Calculated properties

[PET-OMAD-S (machine-learned potential)] ZrBi in P4/nmm, (001) surface, 12.5 Å film: specific surface energy = 0.29 J m⁻²
[optB88-vdW] SnGe13 in Imm2, orthorhombic, neutral germanium-site vacancy (site 3 of 7), Sn-rich limit, 28-atom supercell (remark: doubtful: it includes the strain energy of another functional's geometry): defect formation energy = 0.87 eV
[PBEsol] Au4In2Sb (11-20) in R-3m, rhombohedral, 3.6 Å thick: average nearest-neighbour interatomic distance = 2.717 Å, extent of the slab's atomic coordinates along the surface normal = 2.956 Å, minimum interatomic distance = 2.690 Å
[PBEsol] Ir8Pt in I4/mmm: DOS near EF (about ±0.2 eV) = 1.008 states/eV per atom
[r2SCAN] La2InGe in Amm2, orthorhombic, neutral germanium-site vacancy, calculated in a cell of 28 atoms: maximum host-atom displacement = 0.157 Å
[PET-OMAD-S (machine-learned potential)] cubic dicalcium stannide in Fm-3m, cubic: average volume per atom = 34.7 Å3/atom
[HSE06] PbMn2Br6, Te substituting for Br (next to 3 Mn) in a sheet, 1 in 18: calculated largest gap near EF = 2.231 eV, net spin magnetization integrated over the cell = 29 μB, maximum site-projected spin moment = 4.576 μB
[HSE06] IrNiCu2Al4 in Cmm2, orthorhombic, neutral nickel-site vacancy, 32-atom host supercell, chemical potentials taken from the elemental phases (remark: doubtful: it includes the strain energy of another functional's geometry): defect formation energy = 2.02 eV
[r2SCAN+SOC] SnI2O6F2 in P2_1, monoclinic, 2D slab, 1-layer-thick film: calculated band-gap energy = 4.11 eV [experiment: bulk SnI2O6F2 (P21): band gap = 4.08 eV]
[PBEsol+U] ordered Mg0.625Zn0.375O in I4/mmm, tetragonal, copper-on-magnesium substitution (site 2 of 2), on 1 of 10 sublattice sites: net spin magnetization integrated over the cell = 1 μB, maximum site-projected spin moment = 0.637 μB
[vdW-DF] Hf5Ge3 in P6_3/mcm, hexagonal, silver-on-hafnium substitution (8-fold site), on 1 of 20 sublattice sites: DOS near EF (about ±0.4 eV) = 0.534 states/eV per atom
[r2SCAN+rVV10] Zr2NiAu3Al2 in P3m1, trigonal: formation enthalpy = -0.61 eV/atom